| formula | symmetry | case | measured | functional | remark | magnetic moment per atom [μB per atom] |
|---|---|---|---|---|---|---|
| Mn2SnS4 | Cmmm, #65 | - | - | PBEsol+SOC | - | 0.00 |
| Y2MnCo2 | Immm, #71 | - | - | PBEsol+SOC | - | 0.59 |
| TaMo2CrO6 | R3 | - | - | PBEsol | doubtful | 0.04 |
| CoTaO3 | R-3, #148 | - | - | LDA | - | 0.40 |
| VMoSe2Te2 | P-6m2, #187 | - | - | EV93 | - | 0.17 |
| CrCdAlF6 | P312, #149 | keeping the CrCdInF6 lattice | - | TASK | - | 0.33 |
| Nb3Co2Al3 | P-62m, #189 | keeping the Nb3Co2In3 lattice | - | PBEsol | - | 0.23 |
| chromium monocarbide (CrC) | Fm-3m, #225 | (110)-plane biaxial strain: +1.6%, cell clamped out of plane | - | SOGGA | - | 0.40 |
| D03 triiron aluminide | - | under biaxial strain of +3.6% in the (111) plane | unstrained Fe3Al (Fm-3m): saturation moment per atom = 1.3 μB | PBEsol | - | 1.50 |
| CsCl-type TiCo | - | under +2.25% shear between [001] and [110] | - | r2SCAN+SOC | - | 0.43 |
| L21 TaCo2Al | - | -0.75% strain applied along the [110] axis | unstrained TaCo2Al (Fm-3m): saturation moment per atom = 0.375 μB | WC | - | 0.49 |
| Ba4FeCuO6 | C2/m, #12 | - | - | r2SCAN+rVV10 | - | 0.25 |
| trichromium silicide (Cr3Si) | Fm-3m, #225 | -0.8% strain applied along the [001] axis | - | PBEsol | - | 0.23 |
| In2Ni2Te | P-6m2 | - | - | PBEsol | - | 0.06 |
| Mn5S2Te3 | R3m, #160 | keeping the Zn5S2Te3 lattice | - | PBEsol | - | 2.23 |
| Cu3Au-type Ni3In | - | - | - | HSEsol | - | 0.36 |
| manganese(II) telluride (MnTe) | Cmc2_1, #36 | under biaxial strain of +1.2% in the (100) plane | - | LDA | - | 0.00 |
| Cs2SrFeO6 | Fm-3m, #225 | - | - | PBEsol | not the ground state | 0.60 |
| NaLi2MoF6 | R-3, #148 | +1.5% strain applied along the [0001] axis | - | TASK | - | 0.30 |
| MoPt2Ni | P4/mmm, #123 | - | - | SOGGA | - | 0.30 |
| VSnS3Se | P3m1 | - | - | LDA | - | 0.16 |
| chalcopyrite AgFeSe2 | - | - | - | HSEsol | - | 0.00 |
| wolframite-type nickel(II) tungstate | - | (100)-plane biaxial strain: +3%, cell clamped out of plane | - | HSE06 | not the ground state | 0.33 |
| PdRuF6 | R-3 | - | - | r2SCAN | doubtful: two programs disagree under PBEsol | 0.00 |